| compound | space group | functional | shear modulus [GPa] | Young's modulus [GPa] | measured |
|---|---|---|---|---|---|
| Ni2V4O9 | Cc | r2SCAN meta-GGA | 80 | 213 | - |
| LaAuCd | P-62m, No. 189 | DFT (PBEsol) | 24 | 65 | - |
| Y2Ru3Ge5 | Ibam, No. 72 | r2SCAN meta-GGA | 76 | 196 | - |
| ThRh5As2 | Immm, No. 71 | r2SCAN meta-GGA | 83 | 217 | - |
| TiRuSi | Pnma, No. 62 | r2SCAN+rVV10 | 85 | 223 | - |
| In2O(PO4) | P-1 | r2SCAN meta-GGA | 52 | 133 | - |
| C49 titanium disilicide | - | DFT (PBEsol) | 116 | 274 | TiSi2 (C49, Cmcm): Young's modulus = 142 GPa (film, wafer curvature); TiSi2 (Fddd): shear modulus = 115 GPa |
| thortveitite-type scandium disilicate | - | r2SCAN meta-GGA | 78 | 204 | Young's modulus = 229 GPa (beta (type C), ceramic, 300 K, nanoindentation) |